{"compound": "cubic ZnAgPd2", "space_group": "Fm-3m", "system": "under 16 GPa", "method": "DFT-HSE06", "remark": "without LO-TO splitting", "highest-frequency Γ mode without LO–TO splitting [cm^-1]": 233}
{"compound": "orthorhombic AgNb5", "space_group": "Cmmm", "system": "uniaxially strained by -3% along [100]", "method": "MACE-MPA-0 (machine-learned potential)", "remark": "without LO-TO splitting", "highest-frequency Γ mode without LO–TO splitting [cm^-1]": 207}
{"compound": "cubic V2Nb", "space_group": "Fd-3m", "method": "SevenNet-l3i5 (machine-learned potential)", "volume [Å³/atom]": 15.4}
{"compound": "trigonal AlGaCu2O4", "space_group": "P-3m1", "system": "under 12 GPa", "measured": "CuAl0.5Ga0.5O2 (alloy, R-3m) at ambient pressure: band gap 2.84 eV (optical absorption)", "method": "DFT-HSE06", "calculated E_g [eV]": 3.16}